First-principles data

r2SCAN0 run on clinopyroxene cobalt metagermanate finished: calculated max. energy gap near EF = 3.927 eV, calculated occupied-unoccupied gap = 3.927 eV, highest spin magnetic moment among all atomic sites = 2.732 Bohr magnetons [experiment: ordered moment = 4.39 μB (single crystal, for Co, 3 K, single-crystal neutron diffraction)]
DFT-r2SCAN run on Nb₃AsTe₃ in P6₃/m, no. 176, germanium on the arsenic site (Ge(As)), substitution level 1/6 finished: mean density of states in a window of roughly ±0.4 eV centred on EF = 0.410 states/eV per atom
DFT-PBEsol run on Al₃Ga₅N₇P in P3m1, no. 156, iron on the gallium site (Fe(Ga)) (site 2 of 5), 6.67% Fe substitution (remark: doubtful: the moment doesn't fit the electron count, so bands are partly filled on this k-mesh) finished: net μ_spin per cell = 4.208 Bohr magnetons, highest spin magnetic moment among all atomic sites = 3.378 Bohr magnetons
DFT-r2SCAN run on Nb3CrAl2C2 in P3m1, (11-20) surface, 6.1 Å film finished: net magnetic moment μ = 0.28 Bohr magnetons per atom
DFT-r2SCAN run on Au₃Mn, (0001) thin film, ca. 9 Å thick, outermost gold exchanged for copper finished: calculated VBM–CBM gap = 0.00 eV
DFT-PBEsol run on CsCuTiSe3 in P21/m finished: formation enthalpy = -1.01 eV/atom
PET-OMat-S+D3(BJ) (machine-learned potential) run on chalcopyrite silver aluminum selenide, titanium on the aluminum site (Ti(Al)), substitution level 1/10 finished: substitution energy = 0.30 eV
r2SCAN+SOC run on A15 V3Ge in Pm-3n, neutral Ge vacancy, 32-atom cell, V-rich (remark: doubtful: it includes the strain energy of another functional's geometry) finished: defect formation energy = 3.49 eV
DFT-HSE06 run on IrLaCa₂Sr in P2/m, no. 10, platinum on the iridium site (Pt(Ir)), substitution level 1/6 finished: mean density of states in a window of roughly ±0.4 eV centred on EF = 0.605 states/eV per atom
r2SCAN+D3(BJ) run on In₂Mg (001) in C2/c, no. 15, 6.9 Å thick film (remark: doubtful) finished: mean density of states in a window of roughly ±0.2 eV centred on EF = 0.624 states/eV per atom
DFT-r2SCAN run on AuTlI₆ (100) in C2/m, no. 12, 21.6 Å thick film finished: surface energy = 0.16 J m-2
DFT-PBEsol run on TaIrO4 in C2/m, (100) surface, 17.8 Å film finished: conduction band minimum below the vacuum level = 5.65 eV
r2SCAN+D3(BJ) run on Sn₂CuAu in P1, no. 1, neutral tin interstitial (Snᵢ), calculated in a cell of 24 atoms finished: mean density of states in a window of roughly ±0.4 eV centred on EF = 0.353 states/eV per atom
DFT-PBEsol run on La₈GeSe₄S₃ in R3̄m, no. 166 finished: formation enthalpy = -1.98 eV/atom
DFT-PBEsol run on baddeleyite-type TiO2 in P21/c, Mn substituting for Ti, 1 in 8 finished: calculated max. energy gap near EF = 1.679 eV, calculated occupied-unoccupied gap = 1.679 eV [experiment: undoped TiO2 (phase not stated): band gap = 3.05 eV (at T above 800 K)]
PET-OMat-S (machine-learned potential) run on cobalt phosphoselenide in Pbca, no. 61 finished: atomic volume = 14.9 Å³/atom
DFT-PBEsol run on ZnHg₂Cd₂Se₃S₂ in Cm, no. 8 finished: excess enthalpy over a mechanical mixture of Cm Cd₂Hg₂ZnS₅ and Cm Cd₂Hg₂ZnSe₅ = 3.580 meV per atom
DFT-r2SCAN run on Co2Pd3Ni in P3m1, (11-20) surface, 7.9 Å film finished: E_vac − EF = 4.58 eV
DFT-HSE06 run on BaMo3Te3 in P63/m finished: calculated VBM–CBM gap = 0.00 eV
BEEF-vdW run on Ga₆PAs₂Sb₃ in Cm, no. 8, neutral phosphorus-on-antimony antisite (P(Sb)) (site 1 of 3), 36-atom supercell, referenced to the pure elements (remark: doubtful: it includes the strain energy of another functional's geometry) finished: defect formation energy = -0.75 eV
DFT-HSE06 run on strontium pyrovanadate in C2/m, no. 12 finished: calculated VBM–CBM gap = 5.01 eV [experiment: Sr2V2O7 (P-1): band gap = 2.97 eV (powder, UV-visible absorption edge)]
DFT-r2SCAN run on NiRuNbMg in F4̄3m, no. 216 finished: atomic volume = 14.6 Å³/atom
MACE-MPA-0 (machine-learned potential) run on ordered In₀.₇₅Ga₀.₂₅As in Pm3̄m, no. 221 (remark: doubtful: the cell and its end members may not have kept one structure) finished: excess enthalpy over a mechanical mixture of Fm3̄m InAs and Fm3̄m GaAs = 32.12 meV per atom
optB88-vdW run on IrSc₃O in Cmcm, no. 63, selenium on the oxygen site (Se(O)), substitution level 1/6 (remark: doubtful: it includes the strain energy of another functional's geometry) finished: substitution energy = 4.86 eV
DFT-PBEsol run on Rh₃FeSc₄ in I4/mmm, no. 139 finished: formation enthalpy = -0.77 eV/atom
DFT-PBEsol run on NiIr₄ in R3̄m, no. 166 finished: mean density of states in a window of roughly ±0.2 eV centred on EF = 1.207 states/eV per atom, Voigt–Reuss–Hill shear modulus = 202.2 GPa, Hill-averaged Young's modulus = 509.4 GPa, C11 = 670.3 GPa, C12 = 223.2 GPa, C13 = 186.2 GPa
DFT-PBEsol run on NaBa3Ta2O9 in P-3m1, S substituting for O (next to 2 Ta), 1 in 18 finished: substitution energy = 2.59 eV
DFT-PBEsol run on Cu₄Au in Immm, no. 71 finished: elastic Debye temperature θD = 300.5 K
OFR2 run on Al₆AgSr in P4/mmm, no. 123, neutral strontium vacancy (V(Sr)), calculated in a cell of 32 atoms finished: mean density of states in a window of roughly ±0.4 eV centred on EF = 0.290 states/eV per atom
SCAN+rVV10 run on Al₃As₂Sb in P1, no. 1, zinc on the aluminum site (Zn(Al)) (site 4 of 6), substitution level 1/12 (remark: doubtful: it includes the strain energy of another functional's geometry) finished: substitution energy = 0.97 eV
SG4 run on A-site-ordered perovskite Cu₃Ru₄LaO₁₂, nitrogen on the oxygen site (N(O)), substitution level 1/24 finished: mean density of states in a window of roughly ±0.4 eV centred on EF = 0.724 states/eV per atom
DFT-PBEsol run on MnW₂Ti (110) in F4̄3m, no. 216, 10.8 Å thick film finished: net magnetic moment μ = 0.18 Bohr magnetons per atom